With HSE06, we obtain for Ta5Cu [C2/m] an atomic volume of 17.2 Å³/atom.
Calculations on NaLiCdTiO4 [I-4] (+3% equibiaxial strain in (001), other strain components zero) with r2SCAN yield an ε_s of 8.6.
Calculations on TaMoVCrC2 [P4mm] with PET-OMat-S (machine-learned potential) yield an atomic volume of 11.6 Å³/atom.
Calculations on Cs2HfBr6 (cesium hexabromohafnate) [Fm-3m] (in the unit cell of Cs2HfI6) with DD-r²SCANH yield a calculated VBM–CBM gap of 6.55 eV.
With HSE12s, we obtain for In7Sn2 [P-31m] (ε_biax = -0.8% in the (11-20) plane) (remark: doubtful) a mean density of states in a window of roughly ±0.2 eV centred on E_F of 0.417 states/eV per atom.
Calculations on Hf3TiN [Pm-3m] with HSE06 yield a calculated VBM–CBM gap of 0.00 eV.
Calculations on K2AuH5 [I4mm] with PET-OMAD-S (machine-learned potential) yield an atomic volume of 16.8 Å³/atom.
Calculations on SrCa2Ga4 [Immm] with WC yield a mean density of states in a window of roughly ±0.2 eV centred on E_F of 0.598 states/eV per atom.
Calculations on Ba2Ca2SiGeS8 [Pm] with PET-MAD-S 1.6 (machine-learned potential) yield a frequency of the highest optical mode at Γ in the computed cell of 543.1 cm^-1.
With PBEsol, we obtain for AlN (aluminium nitride) [P42/mnm] (uniaxial strain ε = +3% along [110]) an elastic strain energy of 8.687 meV atom⁻¹ and an applied uniaxial stress (σ > 0 for tension) of 8.631 GPa.
With SevenNet-0 (machine-learned potential), we obtain for CuGePTe [R3m] a lowest optical phonon frequency at Γ (imaginary shown as negative) of 33.97 cm^-1.
Calculations on fluorite calcium difluoride (under +3.38% shear between [110] and [001]) with HSE06 yield a calculated minimum direct energy gap of 9.561 eV, an elastic strain energy of 1.642 meV atom⁻¹ and a shear stress τ of 1.099 GPa. Measurements on unstrained CaF2 (Fm-3m) find a smallest direct gap of 12.1 eV (far-UV reflectance).